Computed values

Crystal, Symmetry, Case, Theory, Remark, Result, experiment
cubic TiRuAl2, "F-43m, no. 216", at 8 GPa, LMBJ, -, calculated Eg^dir 0.603 eV, -
hexagonal RbLa2TlSe4, "P-6m2, no. 187", on the lattice of RbY2TlSe4, GGA-PBEsol, -, calculated Eg^dir 1.873 eV, -
rhombohedral In3GaAsP3, "R3m, no. 160", -, HSE, -, calculated Eg^dir 0.875 eV, -
SrAl4S7, C2/c, -1% uniaxial strain along [010], HSE, -, calculated Eg^dir 3.880 eV, -
orthorhombic Ba3MgO4, "Pmmm, no. 47", -, r²SCAN, -, calculated Eg^dir 2.043 eV, -
tetragonal MgZn4S5, "I-4m2, no. 119", -, HSE, -, calculated Eg^dir 3.529 eV; hole eff. mass (directional harmonic avg.) 0.479 m_0, -
rocksalt NaF, "Fm-3m, no. 225", -3% biaxial strain in the (111) plane, HSEsol, -, calculated Eg^dir 8.710 eV, unstrained NaF (Fm-3m): band gap 11.5 eV (approximate)
tetragonal CsK2Au3, "P4/mmm, no. 123", on the lattice of CsRb2Au3, DFT-LDA, doubtful: the gap is so narrow that the bands may be crossed or inverted, calculated Eg^dir 1.244 eV, -
MgHgO2, R-3m, -, rev-vdW-DF2, -, calculated Eg^dir 2.275 eV, -
trigonal In2Ga4As3Sb3, "P3m1, no. 156", -, HSE, -, calculated Eg^dir 0.179 eV, -
monoclinic In2AlGaP3As, "Cm, no. 8", +0.5% biaxial strain in the (010) plane, SCAN, -, calculated Eg^dir 1.239 eV, -
hexagonal MgZnO2, "P63mc, no. 186", at 6 GPa, TPSSh, -, calculated Eg^dir 2.775 eV, "MgZnO2 (alloy, P63mc): band gap 4.5 eV (film)"
4H-SnS2, -, -, HSE06+D3(BJ), -, calculated Eg^dir 2.412 eV, "SnS2 (CdI2 type (C6), P-3m1): smallest direct gap 2.88 eV (direct transition, optical absorption)"
monoclinic HfSnPtSe6, "Cm, no. 8", -, optB86b-vdW, -, calculated Eg^dir 1.028 eV, -
Hf2SnSSe5, P3m1, -, DSH, -, calculated Eg^dir 1.995 eV, -
tetragonal MgTe, "P42/mnm, no. 136", at 4 GPa, B1WC, doubtful: the result may have an error that comes from the set-up or the analysis, calculated Eg^dir 1.259 eV, MgTe (F-43m) at ambient pressure: band gap 3.5 eV (quoted in the Experimental column of Table 1)
tetragonal Ba2HfZrO6, "P4/mmm, no. 123", -0.8% biaxial strain in the (001) plane, GGA-PBEsol, -, calculated Eg^dir 3.409 eV, -
chalcopyrite BeSiN2, -, -, SCAN, -, calculated Eg^dir 4.210 eV, -
rhombohedral In4Ga3Sb7, "R3m, no. 160", -, HISS, -, calculated Eg^dir 0.370 eV, -
orthorhombic AlB2As3, "Imm2, no. 44", -, HSE, -, calculated Eg^dir 1.524 eV, -
orthorhombic Mg2OS, "Pmmn, no. 59", -0.8% biaxial strain in the (001) plane, DD-PBE0, -, calculated Eg^dir 4.875 eV, -
triclinic BiSb3P4O4, "P1, no. 1", -, TASK, -, calculated Eg^dir 1.596 eV, -
Rb2CsIrO6, Fm-3m, -, evGW0@PBEsol, -, calculated Eg^dir 2.333 eV; 50th-percentile optical transition energy 4.506 eV, -
trigonal Cd4Zn2STe5, "P3m1, no. 156", -, r2SCAN+D3(BJ)-ATM, -, calculated Eg^dir 0.626 eV, -
orthorhombic Ca4OS3, "Pmn21, no. 31", +3.6% shear strain between [100] and [010], HSE, -, calculated Eg^dir 3.896 eV; strain energy 0.448 meV atom⁻¹; shear stress τ 0.158 GPa, -
tetragonal Tl2CdZnF6, "P4/mmm, no. 123", at 4 GPa, HSE, -, calculated Eg^dir 5.175 eV, -
cubic CeO2, -, +0.8% uniaxial strain along [110], Hartree-Fock, -, calculated Eg^dir 14.21 eV, "unstrained CeO2 (fluorite, Fm-3m): smallest direct gap 3.37 eV (powder, diffuse reflectance)"
triclinic Cd4Zn2Se2Te3S, "P1, no. 1", "+2% biaxial strain in the (100) plane, other dimensions held", HSE, -, calculated Eg^dir 1.530 eV; strain energy 7.954 meV atom⁻¹; average in-plane stress (tensile positive) 2.084 GPa, -
tetragonal Ba2LaNbO6, "I4/m, no. 87", +0.8% uniaxial strain along [100], revM11, -, calculated Eg^dir 10.30 eV, -
RuAsTe, P21/c, +1.8% shear strain between [100] and [010], RS-DDH, -, calculated Eg^dir 1.587 eV, -
triclinic KVOBr3Cl, "P1, no. 1", -, DD-PBE0+SOC, -, calculated Eg^dir 2.458 eV, -
SnWMoS6, Cm, -, HSE06+D3(BJ), -, calculated Eg^dir 0.992 eV, -